Computed values

Within LDA, Bi$_2$As$_2$STe$_5$ in R3m, No. 160 is found to have a theoretical band gap of 0.29 eV.

Within HSE06, RhMo$_3$ in Immm, No. 71 is found to have a theoretical band gap of 0.00 eV.

Within HSE06, Cu$_2$HfY in P4/mmm, No. 123 (in the YHfZn$_2$ lattice) is found to have a theoretical band gap of 0.00 eV.

PbCs$_2$Br$_4$ in C2/m, No. 12 (under biaxial strain of +2% in the (010) plane) was studied in DD-RSH-CAM, where its theoretical band gap equals 5.13 eV.

Hg$_2$Mg$_2$Ca in I4/mmm, No. 139 was studied in AM05, where its theoretical band gap equals 0.00 eV.

Al$_2$SrSb$_2$ in R-3m, No. 166 was studied in PBEsol, where its theoretical band gap equals 0.00 eV.

Within LDA (VWN), Sn$_2$ZrTiSb$_2$ in P4mm, No. 99 is found to have a theoretical band gap of 0.00 eV.

In the lab, unstrained PdSi (B31, Pnma) shows a band gap of 0 eV (a metal, no gap). MnP-type palladium monosilicide in Pnma, No. 62 (under biaxial strain of -1% in the (001) plane) was studied in LDA, where its theoretical band gap equals 0.00 eV.

Measurements on AlN (F-43m) find a band gap of 5.4 eV (zincblende, indirect). Within rMGGAC, aluminum nitride in F-43m, No. 216 is found to have a theoretical band gap of 4.16 eV.

Experimentally, unstrained Tl2SiSe3 (phase not stated) has a band gap of 2.1 eV. Within GLLB-SC, Tl$_2$SiSe$_3$ in P-1, No. 2 (under biaxial strain of -2.4% in the (001) plane) is found to have a theoretical band gap of 2.88 eV.

Measurements on ZnI2 (I41/acd) find a band gap of 4.75 eV. Within rVV10, ZnI2 in P-3m1 is found to have a theoretical band gap of 1.65 eV.

BiInNb$_6$ in Pm-3, No. 200 was studied in OFR2, where its theoretical band gap equals 0.00 eV.

V3Mn2Pd in P4/mmm was studied in HISS, where its theoretical band gap equals 0.00 eV.

PdF4 in Fdd2 (+2.4% biaxial strain in the (001) plane, other dimensions held) was studied in HSE06, where its theoretical band gap equals 2.93 eV.

GaPSSe3 in P1 was studied in PBEsol, where its theoretical band gap equals 1.32 eV.

PtMo$_3$Hf$_2$ in R-3m, No. 166 (in the Hf$_2$Ta$_3$Pt lattice) was studied in WC, where its theoretical band gap equals 0.00 eV.

AlNbO4 in P2/c was studied in HSE06, where its theoretical band gap equals 4.76 eV.

Within HSE06, Au3TaSSe3 in R3m is found to have a theoretical band gap of 1.22 eV.

As measured, LiO (P63/mmc) has an optical gap of 3.0 eV (powder, 295 K, UV/Vis diffuse reflectance). Within HISS, lithium peroxide in C2/m, No. 12 is found to have a theoretical band gap of 6.08 eV.

In the lab, CaMoO4 (I41/a) shows a band gap of 3.79 eV (tetragonal scheelite, powder, UV-vis diffuse reflectance). powellite (calcium molybdate) was studied in evGW0@r2SCAN, where its theoretical band gap equals 5.88 eV.

Within HSE06, Be$_2$SSe in P-4m2, No. 115 is found to have a theoretical band gap of 3.44 eV.

MgRbAs in P4/nmm, No. 129 (in the RbMgP lattice) was studied in HSE06, where its theoretical band gap equals 2.11 eV.

In$_3$AuBa in I4mm, No. 107 (under biaxial strain of +2% in the (110) plane) was studied in HSE06, where its theoretical band gap equals 0.00 eV.

Within PBEsol, Mo2PtAg in Pmm2 is found to have a theoretical band gap of 0.00 eV.

Within LDA, SnHfS$_2$Se$_2$ in Pm, No. 6 is found to have a theoretical band gap of 0.00 eV.

Within HSE06, Li$_6$Cl$_2$I$_3$Br in P1, No. 1 is found to have a theoretical band gap of 5.24 eV.

Experiment gives Nb2O5 (phase not stated) a band gap of 3.4 eV (n-type). R-niobium(V) oxide in C2/m, No. 12 (under uniaxial strain of -1% in the [010] direction) was studied in r2SCAN, where its theoretical band gap equals 2.78 eV.

Ga$_5$PdSc$_3$ in P-62m, No. 189 was studied in HSE06, where its theoretical band gap equals 0.00 eV.

Within HSE06, β-bismuth(III) arsenate (under biaxial strain of -1.5% in the (110) plane) is found to have a theoretical band gap of 4.33 eV.

Within PBEsol, CdBeRb$_2$As$_2$ in P-4m2, No. 115 is found to have a theoretical band gap of 0.46 eV.

SnHgCuAgS$_4$ in I-4, No. 82 was studied in r2SCAN+D3(BJ) (remark: doubtful: the gap is so narrow that the bands may be crossed or inverted), where its theoretical band gap equals 0.05 eV.

In3AlP3Sb in Pmm2 (+3% biaxial strain in the (100) plane, other dimensions held) was studied in r2SCAN50, where its theoretical band gap equals 3.00 eV.